DFT results

Crystal	Symmetry	System	Functional	Remark	Volume [Å³/atom]	expt.
HgMgBe$_{2}$Se$_{4}$	I$\bar{4}$, no. 82	-	DFT (PBEsol)	-	21.4	-
Sn$_{2}$Cu	Fm$\bar{3}$m, no. 225	-	rSCAN	-	22.2	-
Sn$_{3}$S$_{2}$Se$_{4}$	P$\bar{3}$m1, no. 164	biaxially strained by +1.5% in the (0001) plane	PET-OMAD-S+D3(BJ) (machine-learned potential)	doubtful: it relaxed to a cell whose proportions differ from the given one's by over 8%	22.7	-
Au3Cu	Pm-3m	-	HSE06 hybrid DFT	-	16.3	volume = 17.07 Å³/atom (diffraction)
InSb$_{3}$SeTe$_{5}$	Pm, no. 6	-	rVV10	-	32.8	-
Ta4Ge3Sn	R3m	-	HSE12	-	19.3	-
MgGaInO$_{4}$	R3m, no. 160	-	DFT (PBEsol)	-	11.6	-
PbSi$_{2}$CGe$_{2}$	Cm, no. 8	-	r2SCAN meta-GGA	-	20.4	-
V$_{3}$TaGe$_{2}$C$_{2}$	P3m1, no. 156	-	r2SCAN meta-GGA	-	12.4	-
Tl$_{2}$KRbBr$_{2}$Cl$_{2}$	P2/m, no. 10	-	DFT (PBEsol)	-	34.6	-
AuKRbAs	P2$_{1}$/m, no. 11	-	r2SCAN meta-GGA	-	31.2	-
Ti3C2N	I4/mmm	-	HISS	-	9.6	-
Nb$_{2}$Mg$_{3}$	R$\bar{3}$m, no. 166	-	DFT (PBEsol)	-	19.4	-
Ag3TaSSe3	R3m	-2.25% biaxial strain in the (0001) plane	DFT (PBEsol)	-	27.3	-
Ga$_{2}$AlP$_{2}$Sb	Cm, no. 8	biaxially strained by -1% in the (100) plane	PET-OMAD-S (machine-learned potential)	-	22.3	-
Co2Sn3Pb	Fmm2	at 6 GPa	DFT (PBEsol)	-	17.5	-